DFT results

At the r2SCANh level, RhCsSe2 (space group R3m, no. 160) shows a computed minimum vertical band gap of 1.939 eV. According to HSE06, ScLaCS (space group R3m, no. 160) (on the lattice of YScCS) has a computed minimum vertical band gap of 0.764 eV. According to PET-MAD-S 1.6 (machine-learned potential), AlGa2InSb2As2 (space group Amm2, no. 38) has a volume per atom of 27.3 Å3/atom. At the r2SCAN+D3(BJ) level, TiZrTe4 (space group P2/m, no. 10) (-1% uniaxial strain along [001]) shows a unit-cell edge length a of 6.619 angstrom, a b-axis lattice constant of 3.895 angstrom, a lattice parameter c of 6.670 angstrom, a density of 6.272 g/cm^3, a mean nearest-neighbour distance of 2.801 angstrom and a shortest Zr–neighbor distance in the first coordination shell of 2.862 angstrom. Experiment gives TiZrTe4 (P2/m) c = 6.55 Å (X-ray diffraction, on the paper's own axes). At the HISS level, NiRhTa (space group P6_3/mmc, no. 194) shows a computed band gap of 0.00 eV. According to HISS, IrRh2 (space group P-3m1) has a computed band gap of 0.00 eV. According to r²SCAN, Zn5Ta (space group P-62m, no. 189) (on the lattice of TaAu5) has an electronic density of states near the Fermi level (within about 0.2 eV) of 0.781 states/eV per atom, a free-carrier plasma energy averaged over all directions of 4.355 eV, a basal-plane Drude plasma energy ħω_p of 3.898 eV, an unscreened plasma frequency along c of 5.147 eV, a direction-averaged ρλ of 10.05 10⁻¹⁶ Ω m² and a product of resistivity and electron mean free path in the ab plane of 12.84 10⁻¹⁶ Ω m². According to r²SCAN, CuPdNi2 (space group P2/m) has a volume per atom of 12.0 Å3/atom. At the GFN1-xTB (tight binding) level, Ga5PAs4 (space group I-4m2) (-0.8% biaxial strain in the (001) plane) shows a total energy per atom referenced to zero strain of 0.893 meV per atom and a mean in-plane stress σ_∥ (positive = tensile) of -0.714 GPa. At the PBEsol level, ZnCd2MgTe4 (space group R3m, no. 160) shows a hole effective mass (harmonic mean over directions) of 0.211 m_0, a G_VRH of 14.77 GPa, a VRH-averaged elastic modulus E of 39.61 GPa, a C11 of 64.25 GPa and a C12 of 30.93 GPa. At the HSE06 level, Au3RbSi (space group R3m, no. 160) (+1.5% biaxial strain in the (11-20) plane) shows a lattice parameter c of 8.876 angstrom, a density of 9.705 g/cm^3, a mean nearest-neighbour distance of 2.642 angstrom, a shortest Si–neighbor distance in the first coordination shell of 2.446 angstrom, a maximum first-shell Si–neighbour separation r_max of 2.667 angstrom and a lattice strain perpendicular to the (11-20) planes of -1.254 %. According to optPBE-vdW, NaPS (space group P2_1/m, no. 11) has a computed minimum vertical band gap of 0.572 eV. At the BLYP level, Hf2Zr2As (space group P-3m1) shows an E_form of -0.24 eV/atom. According to PBEsol, SnZnCa2N (space group P4/mmm, no. 123) has an E_form of -0.61 eV/atom. According to PET-OMAD-S (machine-learned potential), hexagonal SnNi3 (+0.8% biaxial strain in the (0001) plane) (remark: without LO-TO splitting) has a maximum zone-center phonon frequency (no LO-TO splitting) of 273 cm⁻¹. According to r²SCAN, Mo2AgLaO8 (space group I-4, no. 82) has an E_form of -2.35 eV/atom. At the LDA level, CdNa2SbH (space group P4/mmm, no. 123) shows a volume per atom of 18.3 Å3/atom. According to vdW-DF-cx, PdPt3Si2 (space group Cm, no. 8) has an E_form of -0.61 eV/atom. According to r2SCAN+rVV10, ZrMoSe3Te (space group P3m1) (at 2 GPa) has a volume change of -4.737 %. According to r²SCAN, Sc2S3 (space group R-3, no. 148) (at 0.5 GPa) has an ε(0) of 18.5. At the HSE06 level, CuBa2O2F (space group R-3m, no. 166) (-1% biaxial strain in the (0001) plane) shows a computed band gap of 3.92 eV. According to optB86b-vdW, NiRh3La2 (space group R-3m, no. 166) has a volume per atom of 17.9 Å3/atom. At the r²SCAN level, NaICl2 (space group P6_3/mmc, no. 194) (remark: without LO-TO splitting) shows a maximum zone-center phonon frequency (no LO-TO splitting) of 288 cm⁻¹. At the PBEsol level, CsMgAgS2 (space group Cmme) (+3% biaxial strain in the (010) plane) shows a lowest Γ-point phonon frequency excluding acoustic modes (imaginary reported as negative) of 24.98 cm⁻¹. At the mBEEF level, Ag3Sc2Ba (space group P4/mmm, no. 123) (on the lattice of BaY2Ag3) shows an electronic density of states near the Fermi level (within about 0.2 eV) of 0.830 states/eV per atom. According to PBEsol, GaCuS2 (space group P6_3/mmc, no. 194) has a computed band gap of 0.41 eV. Experiment gives GaCuS2 (phase not stated) a band gap of 2.5 eV (single crystal, approximate). At the PBEsol level, Nb4AgPd (space group Cmmm) shows a volume per atom of 16.7 Å3/atom. At the r²SCAN level, AlGa4As3N2 (space group C2, no. 5) shows a computed band gap of 0.86 eV. According to r2SCAN+D3(BJ)-ATM, Mg2HgO3 (space group R-3m) has a hole effective mass (harmonic mean over directions) of 1.143 m_0. At the HSE06 level, ZrPtNi4 (space group F-43m) shows a computed band gap of 0.00 eV. At the r²SCAN level, In4AlSb5 (space group R3m) shows a computed band gap of 0.32 eV. According to r²SCAN, Ni4TaHfSi4 (space group Cmmm, no. 65) (at 5 GPa) has a unit-cell edge length a of 5.102 angstrom, a b-axis lattice constant of 9.741 angstrom, a lattice parameter c of 5.099 angstrom, a density of 9.259 g/cm^3, a mean nearest-neighbour distance of 2.335 angstrom and a shortest Ta–neighbor distance in the first coordination shell of 2.791 angstrom.